Calculated properties

DFT-PBEsol run on Sn2Ag6Cu (space group #189) (remark: doubtful: the k-mesh, or the interpolation on it, may be too coarse) finished: density of states within about 0.2 eV of the Fermi level = 0.246 states/eV per atom
DFT-r2SCAN run on Rh2NiTi3 (space group #123) finished: density = 7.900 g/cm³, mean distance to the nearest neighbour = 2.636 Å, lattice constant a = 2.985 Å, lattice constant c = 9.627 Å, mean distance from the Ni site to its 8 nearest neighbours = 2.594 Å
DFT-HSE06 run on Mo2TaN3 (space group #155) finished: lowest optical phonon at the zone centre (negative if imaginary) = 167.1 cm⁻¹
PBEsol+SOC run on Mn2O3 (space group #148) finished: largest spin moment on one atom = 4.572 μB, largest orbital moment on one atom, in size = 0.011 μB; vs experiment: Mn2O3 (Pbca): ordered moment 4.2 μB (for Mn, 2 K, neutron powder diffraction)
r2SCAN+D3(BJ) run on TiSn3S8 (space group P3m1) finished: lattice constant a = 3.603 Å, lattice constant c = 23.64 Å, density = 4.127 g/cm³, mean distance to the nearest neighbour = 2.531 Å
rVV10 run on C8H26B2N4 (space group P-1) finished: volume = 7.4 Å³ per atom
PET-OMat-S (machine-learned potential) run on PbHg5S3Se3 (space group #156) (remark: without LO-TO splitting) finished: highest zone-center phonon = 224 cm⁻¹
DFT-PBEsol run on BaMgInGa2 (space group F222) finished: volume = 24.7 Å³ per atom
DFT (LDA) run on NaTaO2 (space group P63/mmc) finished: formation energy = -2.61 eV per atom
PET-OMat-S (machine-learned potential) run on CaRb2Br4 (space group #139) finished: volume = 40.7 Å³ per atom
DFT-r2SCAN run on CoReSi (space group #189) finished: density of states within about 0.2 eV of the Fermi level = 0.692 states/eV per atom
revTPSS run on AgCrZr2 (space group #123) finished: formation energy = 0.04 eV per atom